Simulation summary

- PbSnO₄ (Cmmm): HSE06 mean atomic volume 13 Å^3/atom
- Ag₃CuZn₄Ge₂Si₂Te₁₂ (P1): r2SCAN mean atomic volume 31 Å^3/atom
- ScTiTaMoC₄ (P6₃mc): r2SCAN mean atomic volume 11 Å^3/atom
- phosphorus oxynitride (PON) (Cc): r2SCAN mean atomic volume 12 Å^3/atom
- YCoAl₅ (P4/mmm): r2SCAN mean atomic volume 17 Å^3/atom
- Pd₄Cu₅Ge (P1̄): r2SCAN mean atomic volume 13 Å^3/atom
- KSrIrWO6 (F-43m): PBEsol mean atomic volume 12 Å^3/atom
- Li₅MgAlSi (R3m): r2SCAN mean atomic volume 16 Å^3/atom
- Zn₅Ga (P6̄2m): PBEsol mean atomic volume 15 Å^3/atom
- Zr5Ta2Nb5O5N15 (Cm): r2SCAN mean atomic volume 13 Å^3/atom
- Ba₃MgTe₂S₃ (P6₃/mcm): r2SCAN+rVV10 mean atomic volume 30 Å^3/atom
- Pb₃Sb₄O₉ (R3): r2SCAN mean atomic volume 24 Å^3/atom
- ScIn₂S₄ (P3̄m1): r2SCAN+rVV10 mean atomic volume 24 Å^3/atom
- SbP (R3m): r2SCAN+rVV10 mean atomic volume 23 Å^3/atom
- Cu2ZnSiTe3S (Cm): r2SCAN mean atomic volume 24 Å^3/atom
- In₄S₅ (P3̄m1): r2SCAN+rVV10 mean atomic volume 25 Å^3/atom
- MgBe₂O₃ (R3m): HSE06 mean atomic volume 8 Å^3/atom
- SrThV2O8 (P21/c): r2SCAN+U mean atomic volume 14 Å^3/atom
- K₃Na₄Mn₁₂Ga₄As₁₂Te₄ (P3̄m1): r2SCAN mean atomic volume 25 Å^3/atom
- Li2Sn2Te3 (R-3m): r2SCAN+rVV10 mean atomic volume 28 Å^3/atom
- Sc₄Tc₃Ni (Im3̄m): r2SCAN mean atomic volume 17 Å^3/atom
- HfZrCl8 (I-4m2): r2SCAN+rVV10 mean atomic volume 22 Å^3/atom
- LiGa₂AlTe₃ (P2/c): r2SCAN+rVV10 mean atomic volume 29 Å^3/atom
- Tl₃InSb₂Te₂Se₄ (C2/m): r2SCAN mean atomic volume 30 Å^3/atom
- Ga₂GeO₅ (P1̄): r2SCAN mean atomic volume 11 Å^3/atom
- AlCrO₂(OH)₂ (Pm): r2SCAN+U mean atomic volume 7 Å^3/atom
- CoMn₃N₄ (C2/m): r2SCAN mean atomic volume 9 Å^3/atom
- Nb₂Co₃Sn₂ (R3m): r2SCAN mean atomic volume 16 Å^3/atom
- TaPd2 (Immm): r2SCAN+rVV10 mean atomic volume 15 Å^3/atom; vs observed: volume = 15.36 Å³/atom (diffraction)
- CaLuTaN3 (C2/m): HSE06 mean atomic volume 12 Å^3/atom
- CoNiBe₃ (I4mm): r2SCAN mean atomic volume 8 Å^3/atom
- TiMo3N4 (P-6m2): r2SCAN mean atomic volume 10 Å^3/atom